| Formula | Symmetry | System | Functional | Remark | Result | experiment |
|---|---|---|---|---|---|---|
| delafossite CuInO2 | R-3m | temperature: 300, grain: 50 | Boltzmann equation in PET-OMat, on a structure that the potential relaxed and DFT didn't | - | mean lattice thermal conductivity at 300 K by the Boltzmann equation in a learned potential 17.96 W/(m K); lattice thermal conductivity in its best direction at 300 K by the Boltzmann equation in a learned potential 26.59 W/(m K); lattice thermal conductivity in its worst direction at 300 K by the Boltzmann equation in a learned potential 13.65 W/(m K); ratio of the best direction's lattice thermal conductivity to the worst's at 300 K by the Boltzmann equation in a learned potential 1.95; mean lattice thermal conductivity with one isotope of each element at 300 K by the Boltzmann equation in a learned potential 18.33 W/(m K); mean width of the phonons, as a share of their frequency, at 300 K by the Boltzmann equation in a learned potential 1.30 % | - |
| SnF4 | No. 139 | temperature: 300 | Boltzmann equation in PET-MAD, on a structure that the potential relaxed and DFT didn't | - | mean lattice thermal conductivity at 300 K by the Boltzmann equation in a learned potential 6.08 W/(m K); lattice thermal conductivity in its best direction at 300 K by the Boltzmann equation in a learned potential 8.43 W/(m K); lattice thermal conductivity in its worst direction at 300 K by the Boltzmann equation in a learned potential 1.40 W/(m K); ratio of the best direction's lattice thermal conductivity to the worst's at 300 K by the Boltzmann equation in a learned potential 6.04; mean lattice thermal conductivity with one isotope of each element at 300 K by the Boltzmann equation in a learned potential 6.11 W/(m K); mean width of the phonons, as a share of their frequency, at 300 K by the Boltzmann equation in a learned potential 3.18 % | - |
| BeLiAs | No. 194 | temperature: 300 | Boltzmann equation in PET-MAD, on a structure that the potential relaxed and DFT didn't | - | mean lattice thermal conductivity at 300 K by the Boltzmann equation in a learned potential 4.77 W/(m K); lattice thermal conductivity in its best direction at 300 K by the Boltzmann equation in a learned potential 6.30 W/(m K); lattice thermal conductivity in its worst direction at 300 K by the Boltzmann equation in a learned potential 1.72 W/(m K); ratio of the best direction's lattice thermal conductivity to the worst's at 300 K by the Boltzmann equation in a learned potential 3.67; mean lattice thermal conductivity with one isotope of each element at 300 K by the Boltzmann equation in a learned potential 4.79 W/(m K); mean width of the phonons, as a share of their frequency, at 300 K by the Boltzmann equation in a learned potential 5.88 % | - |
| Na2TaNbO4 | P-6m2 | temperature: 300 | Boltzmann equation in PET-MAD, on a structure that the potential relaxed and DFT didn't | - | mean lattice thermal conductivity at 300 K by the Boltzmann equation in a learned potential 29.97 W/(m K); lattice thermal conductivity in its best direction at 300 K by the Boltzmann equation in a learned potential 42.47 W/(m K); lattice thermal conductivity in its worst direction at 300 K by the Boltzmann equation in a learned potential 4.98 W/(m K); ratio of the best direction's lattice thermal conductivity to the worst's at 300 K by the Boltzmann equation in a learned potential 8.52; mean lattice thermal conductivity with one isotope of each element at 300 K by the Boltzmann equation in a learned potential 29.98 W/(m K); mean width of the phonons, as a share of their frequency, at 300 K by the Boltzmann equation in a learned potential 1.00 % | - |
| VMg4O5 | No. 12 | temperature: 300 | Boltzmann equation in PET-OMat, on a structure that the potential relaxed and DFT didn't | - | mean lattice thermal conductivity at 300 K by the Boltzmann equation in a learned potential 19.88 W/(m K); lattice thermal conductivity in its best direction at 300 K by the Boltzmann equation in a learned potential 23.71 W/(m K); lattice thermal conductivity in its worst direction at 300 K by the Boltzmann equation in a learned potential 15.66 W/(m K); ratio of the best direction's lattice thermal conductivity to the worst's at 300 K by the Boltzmann equation in a learned potential 1.51; mean lattice thermal conductivity with one isotope of each element at 300 K by the Boltzmann equation in a learned potential 20.81 W/(m K); mean width of the phonons, as a share of their frequency, at 300 K by the Boltzmann equation in a learned potential 0.98 % | - |
| GaLiGe2N4 | No. 121 | temperature: 300 | Boltzmann equation in PET-MAD, on a structure that the potential relaxed and DFT didn't | - | mean lattice thermal conductivity at 300 K by the Boltzmann equation in a learned potential 72.84 W/(m K); lattice thermal conductivity in its best direction at 300 K by the Boltzmann equation in a learned potential 74.52 W/(m K); lattice thermal conductivity in its worst direction at 300 K by the Boltzmann equation in a learned potential 69.48 W/(m K); ratio of the best direction's lattice thermal conductivity to the worst's at 300 K by the Boltzmann equation in a learned potential 1.07; mean lattice thermal conductivity with one isotope of each element at 300 K by the Boltzmann equation in a learned potential 82.76 W/(m K); mean width of the phonons, as a share of their frequency, at 300 K by the Boltzmann equation in a learned potential 0.31 % | - |
| ZnB12C2 | No. 74 | temperature: 300 | Boltzmann equation in PET-MAD, on a structure that the potential relaxed and DFT didn't | - | mean lattice thermal conductivity at 300 K by the Boltzmann equation in a learned potential 20.36 W/(m K); lattice thermal conductivity in its best direction at 300 K by the Boltzmann equation in a learned potential 27.33 W/(m K); lattice thermal conductivity in its worst direction at 300 K by the Boltzmann equation in a learned potential 11.38 W/(m K); ratio of the best direction's lattice thermal conductivity to the worst's at 300 K by the Boltzmann equation in a learned potential 2.40; mean lattice thermal conductivity with one isotope of each element at 300 K by the Boltzmann equation in a learned potential 24.56 W/(m K); mean width of the phonons, as a share of their frequency, at 300 K by the Boltzmann equation in a learned potential 0.42 % | - |
| Al2KGeAs | No. 156 | temperature: 300 | Boltzmann equation in PET-MAD, on a structure that the potential relaxed and DFT didn't | - | mean lattice thermal conductivity at 300 K by the Boltzmann equation in a learned potential 4.87 W/(m K); lattice thermal conductivity in its best direction at 300 K by the Boltzmann equation in a learned potential 6.46 W/(m K); lattice thermal conductivity in its worst direction at 300 K by the Boltzmann equation in a learned potential 1.69 W/(m K); ratio of the best direction's lattice thermal conductivity to the worst's at 300 K by the Boltzmann equation in a learned potential 3.82; mean lattice thermal conductivity with one isotope of each element at 300 K by the Boltzmann equation in a learned potential 4.94 W/(m K); mean width of the phonons, as a share of their frequency, at 300 K by the Boltzmann equation in a learned potential 1.43 % | - |
| Be12AgPt3HfLi | No. 156 | temperature: 300 | Boltzmann equation in PET-MAD, on a structure that the potential relaxed and DFT didn't | - | mean lattice thermal conductivity at 300 K by the Boltzmann equation in a learned potential 4.64 W/(m K); lattice thermal conductivity in its best direction at 300 K by the Boltzmann equation in a learned potential 5.28 W/(m K); lattice thermal conductivity in its worst direction at 300 K by the Boltzmann equation in a learned potential 3.36 W/(m K); ratio of the best direction's lattice thermal conductivity to the worst's at 300 K by the Boltzmann equation in a learned potential 1.57; mean lattice thermal conductivity with one isotope of each element at 300 K by the Boltzmann equation in a learned potential 4.67 W/(m K); mean width of the phonons, as a share of their frequency, at 300 K by the Boltzmann equation in a learned potential 1.49 % | - |
| MgO | - | temperature: 300, grain: 20 | Boltzmann equation in PET-MAD, on a structure that the potential relaxed and DFT didn't | - | mean lattice thermal conductivity at 300 K by the Boltzmann equation in a learned potential 53.26 W/(m K); lattice thermal conductivity in its best direction at 300 K by the Boltzmann equation in a learned potential 53.26 W/(m K); lattice thermal conductivity in its worst direction at 300 K by the Boltzmann equation in a learned potential 53.26 W/(m K); ratio of the best direction's lattice thermal conductivity to the worst's at 300 K by the Boltzmann equation in a learned potential 1.00; mean lattice thermal conductivity with one isotope of each element at 300 K by the Boltzmann equation in a learned potential 61.82 W/(m K); mean width of the phonons, as a share of their frequency, at 300 K by the Boltzmann equation in a learned potential 0.70 % | thermal conductivity 36 W/(m K) (filler material) |
| Ba3GeTe5 | No. 62 | temperature: 300 | Boltzmann equation in PET-MAD, on a structure that the potential relaxed and DFT didn't | - | mean lattice thermal conductivity at 300 K by the Boltzmann equation in a learned potential 0.25 W/(m K); lattice thermal conductivity in its best direction at 300 K by the Boltzmann equation in a learned potential 0.27 W/(m K); lattice thermal conductivity in its worst direction at 300 K by the Boltzmann equation in a learned potential 0.24 W/(m K); ratio of the best direction's lattice thermal conductivity to the worst's at 300 K by the Boltzmann equation in a learned potential 1.14; mean lattice thermal conductivity with one isotope of each element at 300 K by the Boltzmann equation in a learned potential 0.26 W/(m K); mean width of the phonons, as a share of their frequency, at 300 K by the Boltzmann equation in a learned potential 7.45 % | - |
| SnSeS | No. 91 | temperature: 300 | Boltzmann equation in PET-MAD, on a structure that the potential relaxed and DFT didn't | - | mean lattice thermal conductivity at 300 K by the Boltzmann equation in a learned potential 3.38 W/(m K); lattice thermal conductivity in its best direction at 300 K by the Boltzmann equation in a learned potential 3.66 W/(m K); lattice thermal conductivity in its worst direction at 300 K by the Boltzmann equation in a learned potential 3.24 W/(m K); ratio of the best direction's lattice thermal conductivity to the worst's at 300 K by the Boltzmann equation in a learned potential 1.13; mean lattice thermal conductivity with one isotope of each element at 300 K by the Boltzmann equation in a learned potential 3.42 W/(m K); mean width of the phonons, as a share of their frequency, at 300 K by the Boltzmann equation in a learned potential 2.10 % | - |
| PtLu2BaO5 | No. 127 | temperature: 300 | Boltzmann equation in PET-MAD, on a structure that the potential relaxed and DFT didn't | - | mean lattice thermal conductivity at 300 K by the Boltzmann equation in a learned potential 2.53 W/(m K); lattice thermal conductivity in its best direction at 300 K by the Boltzmann equation in a learned potential 3.26 W/(m K); lattice thermal conductivity in its worst direction at 300 K by the Boltzmann equation in a learned potential 2.17 W/(m K); ratio of the best direction's lattice thermal conductivity to the worst's at 300 K by the Boltzmann equation in a learned potential 1.50; mean lattice thermal conductivity with one isotope of each element at 300 K by the Boltzmann equation in a learned potential 2.53 W/(m K); mean width of the phonons, as a share of their frequency, at 300 K by the Boltzmann equation in a learned potential 4.50 % | - |
| V2BF7 | No. 147 | temperature: 300 | Boltzmann equation in PET-OMat, on a structure that the potential relaxed and DFT didn't | - | mean lattice thermal conductivity at 300 K by the Boltzmann equation in a learned potential 1.88 W/(m K); lattice thermal conductivity in its best direction at 300 K by the Boltzmann equation in a learned potential 2.52 W/(m K); mean lattice thermal conductivity with one isotope of each element at 300 K by the Boltzmann equation in a learned potential 1.90 W/(m K); mean width of the phonons, as a share of their frequency, at 300 K by the Boltzmann equation in a learned potential 4.90 %; share of the lattice thermal conductivity that is tunnelling between modes at 300 K by the Boltzmann equation in a learned potential 18.47 %; share of the heat-carrying phonons' scattering that is by four-phonon collisions at 300 K by the Boltzmann equation in a learned potential 28.4 % | - |
| Mo2Lu5O12 | No. 12 | temperature: 300 | Boltzmann equation in PET-MAD, on a structure that the potential relaxed and DFT didn't | - | mean lattice thermal conductivity at 300 K by the Boltzmann equation in a learned potential 4.58 W/(m K); lattice thermal conductivity in its best direction at 300 K by the Boltzmann equation in a learned potential 5.27 W/(m K); lattice thermal conductivity in its worst direction at 300 K by the Boltzmann equation in a learned potential 3.32 W/(m K); ratio of the best direction's lattice thermal conductivity to the worst's at 300 K by the Boltzmann equation in a learned potential 1.59; mean lattice thermal conductivity with one isotope of each element at 300 K by the Boltzmann equation in a learned potential 4.60 W/(m K); mean width of the phonons, as a share of their frequency, at 300 K by the Boltzmann equation in a learned potential 2.18 % | - |
| CaPtSn2O6 | Cmmm | temperature: 300 | Boltzmann equation in PET-MAD, on a structure that the potential relaxed and DFT didn't | without scattering by electrons | mean lattice thermal conductivity at 300 K by the Boltzmann equation in a learned potential 18.06 W/(m K); lattice thermal conductivity in its best direction at 300 K by the Boltzmann equation in a learned potential 20.80 W/(m K); lattice thermal conductivity in its worst direction at 300 K by the Boltzmann equation in a learned potential 15.00 W/(m K); ratio of the best direction's lattice thermal conductivity to the worst's at 300 K by the Boltzmann equation in a learned potential 1.39; mean lattice thermal conductivity with one isotope of each element at 300 K by the Boltzmann equation in a learned potential 18.36 W/(m K); lattice thermal conductivity along a at 300 K by the Boltzmann equation in a learned potential 18.37 W/(m K) | - |
| Cu2GaAlO4 | R-3m | temperature: 300 | Boltzmann equation in PET-MAD, on a structure that the potential relaxed and DFT didn't | - | mean lattice thermal conductivity at 300 K by the Boltzmann equation in a learned potential 31.50 W/(m K); lattice thermal conductivity in its best direction at 300 K by the Boltzmann equation in a learned potential 40.45 W/(m K); lattice thermal conductivity in its worst direction at 300 K by the Boltzmann equation in a learned potential 27.03 W/(m K); ratio of the best direction's lattice thermal conductivity to the worst's at 300 K by the Boltzmann equation in a learned potential 1.50; mean lattice thermal conductivity with one isotope of each element at 300 K by the Boltzmann equation in a learned potential 32.56 W/(m K); mean width of the phonons, as a share of their frequency, at 300 K by the Boltzmann equation in a learned potential 1.27 % | - |
| VSO5 | No. 85 | temperature: 300 | Boltzmann equation in PET-OMat, on a structure that the potential relaxed and DFT didn't | - | mean lattice thermal conductivity at 300 K by the Boltzmann equation in a learned potential 6.65 W/(m K); lattice thermal conductivity in its best direction at 300 K by the Boltzmann equation in a learned potential 8.36 W/(m K); lattice thermal conductivity in its worst direction at 300 K by the Boltzmann equation in a learned potential 3.23 W/(m K); ratio of the best direction's lattice thermal conductivity to the worst's at 300 K by the Boltzmann equation in a learned potential 2.59; mean lattice thermal conductivity with one isotope of each element at 300 K by the Boltzmann equation in a learned potential 6.68 W/(m K); mean width of the phonons, as a share of their frequency, at 300 K by the Boltzmann equation in a learned potential 1.65 % | - |
| GeO2 | No. 10 | temperature: 300 | Boltzmann equation in PET-MAD, on a structure that the potential relaxed and DFT didn't | - | mean lattice thermal conductivity at 300 K by the Boltzmann equation in a learned potential 26.71 W/(m K); lattice thermal conductivity in its best direction at 300 K by the Boltzmann equation in a learned potential 43.78 W/(m K); lattice thermal conductivity in its worst direction at 300 K by the Boltzmann equation in a learned potential 16.40 W/(m K); ratio of the best direction's lattice thermal conductivity to the worst's at 300 K by the Boltzmann equation in a learned potential 2.67; mean lattice thermal conductivity with one isotope of each element at 300 K by the Boltzmann equation in a learned potential 28.09 W/(m K); mean width of the phonons, as a share of their frequency, at 300 K by the Boltzmann equation in a learned potential 0.89 % | GeO2 (P42/mnm): thermal conductivity 52.9 W/(m K) (film, 1100 nm, along c, 300 K, time-domain thermoreflectance) |
| RhLaO3 | No. 63 | temperature: 300 | Boltzmann equation in PET-MAD, on a structure that the potential relaxed and DFT didn't | - | mean lattice thermal conductivity at 300 K by the Boltzmann equation in a learned potential 17.96 W/(m K); lattice thermal conductivity in its best direction at 300 K by the Boltzmann equation in a learned potential 24.17 W/(m K); lattice thermal conductivity in its worst direction at 300 K by the Boltzmann equation in a learned potential 12.16 W/(m K); ratio of the best direction's lattice thermal conductivity to the worst's at 300 K by the Boltzmann equation in a learned potential 1.99; mean lattice thermal conductivity with one isotope of each element at 300 K by the Boltzmann equation in a learned potential 17.98 W/(m K); mean width of the phonons, as a share of their frequency, at 300 K by the Boltzmann equation in a learned potential 1.03 % | RhLaO3 (GdFeO3 type, Pnma): thermal conductivity 1.5 W/(m K) (polycrystal, 300 K) |
| ScSbO4 | No. 65 | temperature: 300 | Boltzmann equation in PET-MAD, on a structure that the potential relaxed and DFT didn't | - | mean lattice thermal conductivity at 300 K by the Boltzmann equation in a learned potential 32.42 W/(m K); lattice thermal conductivity in its best direction at 300 K by the Boltzmann equation in a learned potential 49.19 W/(m K); lattice thermal conductivity in its worst direction at 300 K by the Boltzmann equation in a learned potential 18.43 W/(m K); ratio of the best direction's lattice thermal conductivity to the worst's at 300 K by the Boltzmann equation in a learned potential 2.67; mean lattice thermal conductivity with one isotope of each element at 300 K by the Boltzmann equation in a learned potential 32.61 W/(m K); mean width of the phonons, as a share of their frequency, at 300 K by the Boltzmann equation in a learned potential 1.00 % | - |
| ZnMgAsI | No. 166 | temperature: 300 | Boltzmann equation in PET-MAD, on a structure that the potential relaxed and DFT didn't | - | mean lattice thermal conductivity at 300 K by the Boltzmann equation in a learned potential 1.70 W/(m K); lattice thermal conductivity in its best direction at 300 K by the Boltzmann equation in a learned potential 2.28 W/(m K); mean lattice thermal conductivity with one isotope of each element at 300 K by the Boltzmann equation in a learned potential 1.70 W/(m K); mean width of the phonons, as a share of their frequency, at 300 K by the Boltzmann equation in a learned potential 5.19 %; share of the lattice thermal conductivity that is tunnelling between modes at 300 K by the Boltzmann equation in a learned potential 11.66 %; share of the heat-carrying phonons' scattering that is by four-phonon collisions at 300 K by the Boltzmann equation in a learned potential 7.3 % | - |
| SnAuHgKTe4 | No. 5 | temperature: 300 | Boltzmann equation in PET-MAD, on a structure that the potential relaxed and DFT didn't | - | mean lattice thermal conductivity at 300 K by the Boltzmann equation in a learned potential 0.38 W/(m K); lattice thermal conductivity in its best direction at 300 K by the Boltzmann equation in a learned potential 0.63 W/(m K); lattice thermal conductivity in its worst direction at 300 K by the Boltzmann equation in a learned potential 0.24 W/(m K); ratio of the best direction's lattice thermal conductivity to the worst's at 300 K by the Boltzmann equation in a learned potential 2.58; mean lattice thermal conductivity with one isotope of each element at 300 K by the Boltzmann equation in a learned potential 0.39 W/(m K); mean width of the phonons, as a share of their frequency, at 300 K by the Boltzmann equation in a learned potential 4.74 % | - |
| Be2SiO4 | No. 148 | temperature: 300, grain: 20 | Boltzmann equation in PET-MAD, on a structure that the potential relaxed and DFT didn't | - | mean lattice thermal conductivity at 300 K by the Boltzmann equation in a learned potential 60.03 W/(m K); lattice thermal conductivity in its best direction at 300 K by the Boltzmann equation in a learned potential 81.02 W/(m K); lattice thermal conductivity in its worst direction at 300 K by the Boltzmann equation in a learned potential 49.53 W/(m K); ratio of the best direction's lattice thermal conductivity to the worst's at 300 K by the Boltzmann equation in a learned potential 1.64; mean lattice thermal conductivity with one isotope of each element at 300 K by the Boltzmann equation in a learned potential 60.55 W/(m K); mean width of the phonons, as a share of their frequency, at 300 K by the Boltzmann equation in a learned potential 0.29 % | - |